Calculated properties

With DFT (PBEsol), we obtain for the Vac_Ga⁰ defect in a sheet of GaTe (supercell of 36 atoms) (remark: doubtful) a work function of 5.18 eV.
With SevenNet-l3i5+D3(BJ) (machine-learned potential), we obtain for AgGaTe2 in I-42d a shear modulus (Hill average) of 8.66 GPa, a Young's modulus (Hill average) of 24.38 GPa, an elastic constant C11 of 54.71 GPa, an elastic constant C12 of 38.76 GPa, an elastic constant C13 of 39.30 GPa and an elastic constant C33 of 51.08 GPa.
With MACE-MPA-0 (machine-learned potential), we obtain for BiMn₂SbSe₄I₂ in Cm a transverse speed of sound in a polycrystal of 1.643 km/s and an elastic Debye temperature of 178.5 K.
With DFT (PBE), we obtain for O substituting for N (site 3 of 3) in HfZr4N5 in R-3m (20% O) a lattice constant a of 3.238 Å, a lattice constant c of 39.88 Å, a mean distance from the doped site to its 6 nearest neighbours of 2.351 Å and a change in volume per atom of 0.185 %.
With r2SCANh, we obtain for the (11-20) surface plane of HfCdO₃ in R3c (5.5 Å slab) a calculated smallest direct gap of 3.384 eV.
Calculations on the (001) surface plane of B1 KI (7.0 Å slab) with SCAN (remark: doubtful: it includes the strain energy of another functional's geometry) yield a surface energy of 0.11 J/m². Measurements on it find a surface energy of 0.139 J/m² ((001) face, extrapolated to 0 K, cleavage or contact angle).
Calculations on the (11-20) surface plane of ordered In₀.₅Ga₀.₅P₀.₅Sb₀.₅ in R3m (6.4 Å slab) with DFT (PBE) yield a calculated band gap of 0.24 eV.
With DFT (PBEsol), we obtain for a sheet of WS₂ an electron affinity of 3.94 eV.
With DFT (PBE), we obtain for the Vac_Zn⁰ defect (site 2 of 2) in ordered Cd₀.₃₇₅Hg₀.₁₂₅Zn₀.₅Se in R3m (supercell of 32 atoms) a mean outward shift of the defect site's first shell of neighbours of -0.065 Å and a largest shift of a host atom of 0.299 Å.
Calculations on Sn₃TiS₄Te₄ in C2/m with WC yield a calculated band gap of 0.00 eV.
With vdW-DF2, we obtain for a sheet of FeLiI₄ in C2/m (layer count 2) a density of states within about 0.2 eV of the Fermi level of 0.810 states/eV per atom, a spin polarisation near the Fermi level of -13.26 % and a largest spin moment on one atom of 3.548 μB.
With DFT (r2SCAN), we obtain for LaSO in Cmce a lattice constant a of 13.27 Å, a lattice constant b of 5.951 Å, a lattice constant c of 5.945 Å, a density of 5.291 g/cm³, a mean distance to the nearest neighbour of 2.293 Å and a shortest distance between two atoms of 2.100 Å. Experimentally, it has a = 13.215, b = 5.943, c = 5.938 Å (diffraction, on the paper's own axes).
Calculations on a neutral C interstitial in C in Fmmm (24-atom cell, from the pure elements) with SCC-DFTB+LJ (tight binding) (remark: doubtful: it includes the strain energy of another functional's geometry) yield a formation energy of 8.36 eV.
Calculations on the As_N defect (site 3 of 6) in YGa₄InN₆ in P3m1 (site fraction 1/18) with MS2 (remark: doubtful: it includes the strain energy of another functional's geometry) yield a substitution energy of 0.64 eV.
With PW91, we obtain for the (001) surface plane of NbTa₂Ge₆ in C222 (6.7 Å slab) a density of states at the Fermi level of 1.040 states/eV per atom.
With revTPSS, we obtain for the (100) surface plane of GaIn₂As₂Sb in Imm2 (8.6 Å slab) a calculated band gap of 1.07 eV.